{"formula": "Cr3WMo2C6", "sg": "P3m1, #156", "xc": "HSE06", "density of states within about 0.4 eV of the Fermi level [states/eV per atom]": 0.196}
{"formula": "V9Te8", "sg": "P1", "case": "Mo substituting for V (site 1 of 9), 1 in 18", "xc": "r2SCAN", "density of states within about 0.4 eV of the Fermi level [states/eV per atom]": 0.602}
{"formula": "CoPt3Ni2Al5Cd", "sg": "P1, #1", "case": "far pair", "xc": "HSE06", "remark": "not the ground state", "density of states within about 0.4 eV of the Fermi level [states/eV per atom]": 0.226, "spin polarisation near the Fermi level [%]": 1.88, "net spin moment of the cell [μB]": 4.002, "largest spin moment on one atom [μB]": 1.783}
{"formula": "HfMoGe", "sg": "P31m", "case": "W substituting for Hf, 1 in 9", "xc": "HSE06", "density of states within about 0.4 eV of the Fermi level [states/eV per atom]": 0.559}
{"formula": "Pt2Ni3CuAl6", "sg": "Amm2, #38", "xc": "optB88-vdW", "density of states within about 0.4 eV of the Fermi level [states/eV per atom]": 0.315}
{"formula": "In3Sn", "sg": "Pm-3m, #221", "case": "neutral tin antisite on the indium site, 32-atom cell", "xc": "PBEsol", "remark": "doubtful", "density of states within about 0.4 eV of the Fermi level [states/eV per atom]": 0.510}
{"formula": "TaFe", "sg": "Pm-3m, #221", "xc": "PBEsol", "density of states within about 0.4 eV of the Fermi level [states/eV per atom]": 0.818, "spin polarisation near the Fermi level [%]": 56.86, "largest spin moment on one atom [μB]": 1.093}
{"formula": "AlB2-type MgB2", "case": "zirconium substituting for magnesium, 4.17% Zr", "xc": "HSEsol", "density of states within about 0.4 eV of the Fermi level [states/eV per atom]": 0.174}
{"formula": "MgSc2Al9", "sg": "P4/mmm, #123", "case": "neutral scandium vacancy, 48-atom cell", "xc": "BEEF-vdW", "density of states within about 0.4 eV of the Fermi level [states/eV per atom]": 0.363}
{"formula": "Mo2Ga2C", "sg": "P63/mmc", "xc": "SOGGA", "density of states within about 0.4 eV of the Fermi level [states/eV per atom]": 0.422}
{"formula": "MgYRh", "sg": "Pnma, #62", "case": "aluminum substituting for magnesium, 1 in 8", "xc": "r2SCAN", "density of states within about 0.4 eV of the Fermi level [states/eV per atom]": 0.501}
{"formula": "LaMnFeSi2", "sg": "I-4m2", "case": "neutral Fe-on-Si antisite, 25-atom cell", "xc": "HSEsol", "density of states within about 0.4 eV of the Fermi level [states/eV per atom]": 0.375, "spin polarisation near the Fermi level [%]": -21.87, "net spin moment of the cell [μB]": 36.01, "largest spin moment on one atom [μB]": 3.937}
{"formula": "TiTaSi", "sg": "P31m, #157", "case": "germanium substituting for silicon (6-fold site), 1 in 9", "xc": "LDA", "remark": "doubtful: the average over energy may be far from the value at the Fermi level itself, and can even change the other way", "density of states within about 0.4 eV of the Fermi level [states/eV per atom]": 0.787}
{"formula": "PtAu2Zn", "sg": "P4/mmm, #123", "case": "neutral zinc antisite on the platinum site, 32-atom cell", "xc": "r2SCAN", "density of states within about 0.4 eV of the Fermi level [states/eV per atom]": 0.230}
{"formula": "Cu3AsSe4", "sg": "P-43m, #215", "case": "phosphorus substituting for selenium, 25% P", "xc": "HSE06", "density of states within about 0.4 eV of the Fermi level [states/eV per atom]": 0.355}
{"formula": "Ni2SnAs", "sg": "Pmmn, #59", "case": "indium substituting for tin, 1 in 8", "xc": "HSE06", "density of states within about 0.4 eV of the Fermi level [states/eV per atom]": 0.338}
{"formula": "Sr2PdCu4Sb3", "sg": "P-4m2, #115", "case": "neutral argon at an interstitial site, 30-atom cell", "xc": "HSE06", "density of states within about 0.4 eV of the Fermi level [states/eV per atom]": 0.193}
{"formula": "Ba2Pd3AuIn4", "sg": "C222, #21", "case": "lanthanum substituting for barium, 1 in 6", "xc": "MS-PBEl", "density of states within about 0.4 eV of the Fermi level [states/eV per atom]": 0.569}
{"formula": "TaNb5In2", "sg": "I4/mmm", "xc": "LDA", "density of states within about 0.4 eV of the Fermi level [states/eV per atom]": 0.676}
{"formula": "YScPd4Sn2", "sg": "R-3m, #166", "case": "antimony substituting for tin, 1 in 8", "xc": "SCAN+rVV10", "density of states within about 0.4 eV of the Fermi level [states/eV per atom]": 0.448}
{"formula": "YVO3", "sg": "Pnma, #62", "measured": "ordered moment = 1.72 μB (low-temperature perovskite phase (below 75 K), single crystal, for V, neutron diffraction magnetic refinement)", "xc": "PBEsol", "density of states within about 0.4 eV of the Fermi level [states/eV per atom]": 0.476, "spin polarisation near the Fermi level [%]": 97.00, "largest spin moment on one atom [μB]": 1.536}
{"formula": "Fe5Si3", "sg": "P63/mcm", "measured": "ordered moment = 1.55 μB (Mn5Si3 type, for Fe, other of two inequivalent Fe sites)", "xc": "MS-PBEl", "density of states within about 0.4 eV of the Fermi level [states/eV per atom]": 0.618, "spin polarisation near the Fermi level [%]": -45.07, "largest spin moment on one atom [μB]": 2.079}
{"formula": "MgNiSi", "sg": "P4/nmm", "case": "Al substituting for Ni, 1 in 8", "xc": "HSEsol", "density of states within about 0.4 eV of the Fermi level [states/eV per atom]": 0.344}
{"formula": "Sc4RuPd3", "sg": "P4/mmm, #123", "case": "nickel substituting for ruthenium, 1 in 4", "xc": "PBEsol", "density of states within about 0.4 eV of the Fermi level [states/eV per atom]": 0.605}